Formula, Space group, Method, Remark, Result, measured
HfTaSi4, F222, GGA-PBEsol, -, density 8.731 g/cm³; mean distance to the nearest neighbour 2.578 Å; lattice constant a 4.895 Å; lattice constant b 8.395 Å; lattice constant c 8.735 Å; mean distance from the Hf site to its 14 nearest neighbours 2.889 Å, -
wurtzite CdO, P63mc, GGA-PBEsol, -, volume 16.3 Å³/atom, CdO (Fm-3m): volume = 12.94 Å³/atom (diffraction)
Ti3PtSi4, Pm, LAK, doubtful: it includes the strain energy of another functional's geometry, formation energy -0.51 eV/atom, -
GaAl2P3, I-4m2, HSE06@PBE, -, computed smallest direct gap 2.593 eV, -